1. Mg$_2$ScTaO$_6$ (magnesium scandium tantalum oxide) (R3), biaxial ε$_∥$ = +0.75%, (0001) plane: r2SCAN volume per atom 11 Å³/atom
2. Ca-Ag-Sn compound Ca$_2$AgSn (Fm-3m): vdW-DF-cx formation energy per atom -0.6 eV/atom
3. LaRh2Ge2 (I4/mmm): WC density of states N(E) averaged over approximately E$_F$ ± 0.2 eV 0.558 states/eV per atom
4. WS (P-6m2): PBEsol θ$_D$ from elastic constants 336.4 K
5. CsLiS (cesium lithium sulfide) (P-6m2): PBEsol CBM effective mass 0.33 mₑ
6. Cs2HfCl6 (Fm-3m): PBEsol formation energy per atom -2.1 eV/atom
7. Zr$_3$PtSe$_8$ (zirconium platinum selenide) (P-3m1), under 6 GPa pressure: HSE06+D3(BJ) volume per atom 21 Å³/atom
8. SrBi$_2$O$_6$ (strontium bismuth oxide) (P-31m): r2SCAN a-axis length 5.571 Å, unit-cell edge length c 5.366 Å, crystal density 6.925 g/cm³, average nearest-neighbor distance ⟨d$_{NN}$⟩ 2.163 Å, average bond length from Bi to its 6 closest atoms 2.113 Å; vs lab value: a = 5.541, c = 5.34 Å (diffraction)
9. ordered AlP$_{0.5}$As$_{0.25}$Sb$_{0.25}$ (P-4m2): PBEsol formation energy per atom -0.4 eV/atom
10. wurtzite boron phosphide, biaxial ε$_∥$ = +1.5%, (10-10) plane: PBEsol volume per atom 12 Å³/atom; vs lab value: unstrained BP (F-43m): volume 11.68 Å³/atom (diffraction)
11. MgLa2Y (P4mm), -0.8% biaxial strain in the (001) plane: WC density of states N(E) averaged over approximately E$_F$ ± 0.2 eV 1.328 states/eV per atom, mean Fermi velocity ⟨v$_F$⟩ 2.778 10⁵ m/s
12. Mg-Mn-Sn compound MgMnSn (P4/nmm): PBEsol incompressibility 61 GPa
13. Hg$_4$Zn$_2$Se$_5$Te (P3m1): SG4 volume per atom 28 Å³/atom
14. ordered Cs$_3$AuI$_{0.5}$Br$_{1.5}$ (C2): PET-MAD-S 1.6+D3(BJ) (machine-learned potential) formation energy per atom -1.5 eV/atom
15. Sc-Zr compound Sc$_4$Zr (I4/m): r2SCAN density of states N(E) averaged over approximately E$_F$ ± 0.2 eV 1.375 states/eV per atom, intraband plasma frequency ω$_p$ (isotropic average) 2.427 eV, bare in-plane plasma frequency ω$_p$,ab 2.325 eV, c-axis unscreened plasma energy 2.620 eV, direction-averaged ρλ 19.06 10⁻¹⁶ Ω m², basal-plane ρλ 20.26 10⁻¹⁶ Ω m²
16. La$_4$Ca$_2$Ge$_2$ON (I4/mmm): HSE06 density of states N(E) averaged over approximately E$_F$ ± 0.2 eV 0.503 states/eV per atom
17. ordered Sn$_{0.25}$Si$_{0.25}$Ge$_{0.5}$ (Pm): r2SCAN frequency of the lowest Γ-point optical mode (negative values denote imaginary frequencies) 49.86 cm^-1
18. Ni-Cu-Al compound NiCu$_2$Al (I4/mmm): WC formation energy per atom -0.3 eV/atom
19. Rh10NiPt (I4/mmm): WC density of states N(E) averaged over approximately E$_F$ ± 0.4 eV 1.494 states/eV per atom, maximum spin magnetic moment on a single atom 0.000 μB
20. K$_2$TlVSe$_4$ (potassium thallium vanadium selenide) (I-42m), +2% uniaxial deformation along [001]: r2SCAN strain energy per atom 1.853 meV per atom, σ (uniaxial, tension positive) 0.950 GPa
21. TlVF$_6$ (thallium vanadium fluoride) (R-3m): DD-RSH-CAM calculated minimum direct energy gap 5.373 eV
22. SrAg$_2$Se$_2$ (strontium silver selenide) (P-3m1): N12 calculated minimum direct energy gap 0.564 eV
23. Ni-Co-Ga compound NiCo$_2$Ga$_3$ (P4/mmm): PBEsol formation energy per atom -0.4 eV/atom
24. AgCu3Al2 (P3m1): EAM (force field) VRH shear modulus G 30.26 GPa, E$_{Hill}$ 83.10 GPa, elastic stiffness constant C$_{11}$ 163.6 GPa, elastic stiffness constant C$_{12}$ 88.17 GPa, elastic stiffness constant C$_{13}$ 79.13 GPa, elastic stiffness constant C$_{33}$ 161.9 GPa
25. BaTiMnP2O (Pmmm), on the lattice of BaTiMnAs2O: r2SCAN density of states N(E) averaged over approximately E$_F$ ± 0.2 eV 0.442 states/eV per atom, spin polarisation near the Fermi level -4.13 %, maximum spin magnetic moment on a single atom 3.596 μB
26. Zn-Y-Al compound ZnYAl$_4$ (P-3m1): r2SCAN volume per atom 19 Å³/atom
27. HfAgIn (P63/mmc), on the lattice of HfPdIn: r2SCAN density of states N(E) averaged over approximately E$_F$ ± 0.2 eV 0.609 states/eV per atom, intraband plasma frequency ω$_p$ (isotropic average) 5.004 eV, bare in-plane plasma frequency ω$_p$,ab 2.986 eV, c-axis unscreened plasma energy 7.569 eV, direction-averaged ρλ 11.11 10⁻¹⁶ Ω m², basal-plane ρλ 28.79 10⁻¹⁶ Ω m²
28. Hf3Zn2CdGa6 (C2/m): PET-OMat-S (machine-learned potential) formation energy per atom -0.3 eV/atom
29. NaHI$_2$ (I4/mcm): PBEsol formation energy per atom -0.8 eV/atom
30. ZrOTe (P4/nmm): r2SCAN calculated band-gap energy 0.9 eV
31. AlGa$_2$N$_2$P (P3m1), biaxial ε$_∥$ = -2%, (11-20) plane: PET-OMAD-S (machine-learned potential) strain energy per atom 9.448 meV per atom, average in-plane stress (tensile positive) -5.680 GPa
32. CsLiMnTe$_2$ (cesium lithium manganese telluride) (I-4m2), biaxial ε$_∥$ = -0.8%, (001) plane: r2SCAN (remark: not the ground state; without LO-TO splitting) highest optical phonon frequency at Γ 317 cm^-1